Calculated properties

[r2SCAN] CoV2Se4 in C2/m: atomic volume = 19 Å3/atom
[r2SCAN] antifluorite rubidium oxide in Fm3̄m, cubic: atomic volume = 26 Å3/atom; vs experiment: volume = 25.52 Å³/atom (diffraction)
[PBE+U] cubic LiCrO₂ (lithium chromium oxide) in Fd3̄m, cubic: atomic volume = 9 Å3/atom; vs experiment: LiCrO2 (R-3m): volume = 8.76 Å³/atom (diffraction)
[r2SCAN] hexagonal Ca₃Zn₂Si₄ in P6̄2m, hexagonal: atomic volume = 21 Å3/atom